Calculated properties

InFeO$_{3}$ (indium iron oxide) (R$\bar{3}$c), constrained to the InAlO$_{3}$ lattice
functional: r2SCAN
net spin moment: 0.88 μB/atom

TaAl (P4/mmm), +1% uniaxial strain along [001]
functional: PBEsol
E$_{strain}$: 0.823 meV/atom
uniaxial stress σ (positive in tension): 1.875 GPa

orthorhombic Ca$_{2}$Si (Pnma), -1% [010] uniaxial strain
functional: r2SCAN
frequency of the lowest Γ-point optical mode (negative values denote imaginary frequencies): 93.55 1/cm

tetragonal Sr2RuSnO6 (I4/m), at a pressure of 2.5 GPa
functional: PBEsol
relative change in volume ΔV/V$_{0}$: -1.476 %

SnGeS$_{4}$ (P2/m), [010], [001] shear strain component = +6.75%
functional: HSE06@PBE
calculated band-gap energy: 1.29 eV

Si3GeO8 (C2)
functional: PBE0@PBE
calculated band-gap energy: 7.52 eV

Ba$_{2}$Sn$_{3}$ intermetallic (Immm), (010) plane strained biaxially by +1.6%
functional: PBEsol
maximum first-shell bond length around barium: 4.311 Å
perpendicular strain ε$_{⊥}$ along the (010) normal: -1.247 %

ilmenite-type CdTiO$_{3}$
functional: PBEsol
remark: without LO-TO splitting
ω$_{max}$(Γ): 675 1/cm
experiment: highest zone-centre phonon = 694 cm⁻¹ (powder, Raman spectroscopy)

monoclinic Na$_{2}$CO$_{3}$, +2.4% (001) biaxial strain, out-of-plane dimension fixed
functional: PBE0@PBE
calculated minimum direct band gap: 6.288 eV

BaCdSi2 (Amm2)
functional: PBEsol
E$_{form}$: -0.11 eV/atom

Pb$_{2}$AsI (Amm2), at p = 1 GPa
functional: rev-vdW-DF2
maximum first-shell bond length around lead: 3.304 Å
relative change in volume ΔV/V$_{0}$: -3.553 %

cubic spinel ZnIn$_{2}$S$_{4}$
functional: PBEsol
electron effective mass m*: 0.12 m_0